According to DFT-PBEsol, rock-salt TiN has a density of states N(E) averaged over approximately E_F ± 0.2 eV of 0.400 states/eV per atom, an average Fermi velocity of 7.373 10⁵ m/s, an arithmetic mean of the Voigt and Reuss shear moduli of 200.3 GPa, a VRH Young's modulus of 492.1 GPa, an elastic constant C11 of 643.0 GPa and an elastic constant C12 of 131.6 GPa. In the lab, it shows a shear modulus of 173 GPa (Brillouin scattering), a Young's modulus of 440 GPa, a C11 of 625 GPa (cubic) and a C12 of 165 GPa (cubic). At the rev-vdW-DF2 level, Sn2OF2 [C2/m] (-0.8% biaxial strain in the (100) plane) (remark: doubtful: the cell may not be fully relaxed) shows a volume of 18.5 A^3/atom. When unstrained Sn2OF2 (C2/m) is measured, the volume is 18.87 Å³/atom (diffraction). At the PET-MAD-S 1.6 (machine-learned potential) level, Ba₂PbSn₃O₉ [No. 123] (under +3.6% shear between [100] and [001]) shows an elastic strain energy of 5.278 meV/atom and a shear stress σ_s of 3.367 GPa. According to DFT-PBE, TiSiC₂ [No. 186] has a theoretical density of 3.511 g cm⁻³, a ⟨d_NN⟩ of 1.925 angstrom, a unit-cell edge length a of 3.237 angstrom, a unit cell dimension c of 10.42 angstrom and an avg. NN distance at the Ti site (4 neighbors) of 2.019 angstrom. According to GFN1-xTB (tight binding), 3C-GaP (under biaxial strain of +2% in the (110) plane, other dimensions fixed) (remark: without LO-TO splitting) has a highest-frequency Γ mode without LO–TO splitting of 286 cm-1. When unstrained GaP (zinc blende, F-43m) is measured, the highest zone-centre phonon is 367 cm⁻¹ (Raman spectroscopy). According to DFT-r2SCAN, Ga₂PAs [No. 156] (ordered, space group P3m1, 17% unlike pairs) has a volume of 21.5 A^3/atom. According to DFT-HSE06, Sc2InGaO6 [R3] (-2% uniaxial strain along [0001]) has a theoretical direct gap E_g,dir of 5.053 eV. According to DFT (LDA), MnFePtNi [No. 47] (remark: doubtful: it includes the strain energy of another functional's geometry) has a heat of formation of 0.07 eV per atom. According to PBEsol+U, BaCaTi₂O₆ [No. 99] has a theoretical direct gap E_g,dir of 2.433 eV. According to DFT-PBEsol, BaFe₂P₂I₂ [No. 71] (+1% axial strain in the [100] direction) has a longest P bond length in the first coordination shell of 2.091 angstrom and an average lateral strain of -0.421 %. At the DFT-PBE level, Al₄PAs₃ [No. 25] (under biaxial strain of +2.25% in the (001) plane, other dimensions fixed) (remark: doubtful) shows a m_e* of 0.33 m_e. At the DFT-r2SCAN level, Fe₂Ni₅ [No. 166] ((112̄0)-plane biaxial strain: +1.5%) shows a total magnetic moment per atom of 1.30 Bohr magnetons per atom. According to SevenNet-0 (machine-learned potential), GeScSbSe₂Te₂ [No. 119] (+2.4% axial strain in the [001] direction) has a volume of 29.2 A^3/atom. According to r2SCAN+SOC, B2 ScRu [No. 221] has a theoretical bandgap of 0.00 eV. According to rev-vdW-DF2, HfTe₂ [No. 164] has a lowest optical-branch frequency at the BZ center (negative for an imaginary mode) of 90.96 cm-1. At the DFT-r2SCAN level, KLaHfTiO₆ [No. 216] (at 3 GPa) (remark: doubtful) shows a m_e* of 0.65 m_e. According to GFN1-xTB (tight binding), SnSi₄C₅ [No. 119] has a m_e* of 0.44 m_e. According to DFT-PBE, Ta₄CN [No. 149] has a density of states N(E) averaged over approximately E_F ± 0.4 eV of 0.321 states/eV per atom. At the DFT-r2SCAN level, Cd₃ZnTe₄ [No. 6] shows an avg. NN distance at the Te site (4 neighbors) of 2.794 angstrom. According to PBE+D3(BJ), TlIn₂P₃ [No. 156] (uniaxial [11̄00] strain of +4.5%, laterally clamped) has a theoretical bandgap of 0.00 eV. According to WC, Pt₂Ni₃Cu₅ [No. 12] (remark: doubtful) has a density of states N(E) averaged over approximately E_F ± 0.2 eV of 0.665 states/eV per atom. At the r2SCAN+D3(BJ) level, hexagonal GaS ((0001)-plane biaxial strain: -1.5%) shows an elastic strain energy of 4.733 meV/atom and a ⟨σ_∥⟩ (tension positive) of -2.406 GPa. At the DFT-PBE level, YScGaN₃ [No. 156] shows a m_e* of 0.36 m_e. At the PET-OMat-S (machine-learned potential) level, Hf₆O [No. 163] ((0001)-plane biaxial strain: -1%) shows a volume of 19.3 A^3/atom.